DFT results

Compound, Space group, Case, Method, Result, expt.
Ag2Cl, P-3m1, -, revPBE+D3(BJ), density of states at the Fermi level 0.159 states/eV per atom; mean Fermi velocity 9.246 10⁵ m/s; shear modulus (Hill average) 19.51 GPa; Young's modulus (Hill average) 53.47 GPa; elastic constant C11 85.00 GPa; elastic constant C12 42.64 GPa, -
hexagonal Ni2AsBr, P-6m2, P = 15 GPa, PBE, volume 14.6 Å³ per atom, -
inverse perovskite Sr3PbO, -, -, PBEsol, density 6.002 g/cm³; mean distance to the nearest neighbour 2.774 Å; lattice constant a 5.123 Å; mean distance from the Sr site to its 2 nearest neighbours 2.562 Å, a = 5.15 Å (diffraction)
monoclinic Ga8P5As3, Pm, -, GFN1-xTB (tight binding), bulk modulus 64 GPa, -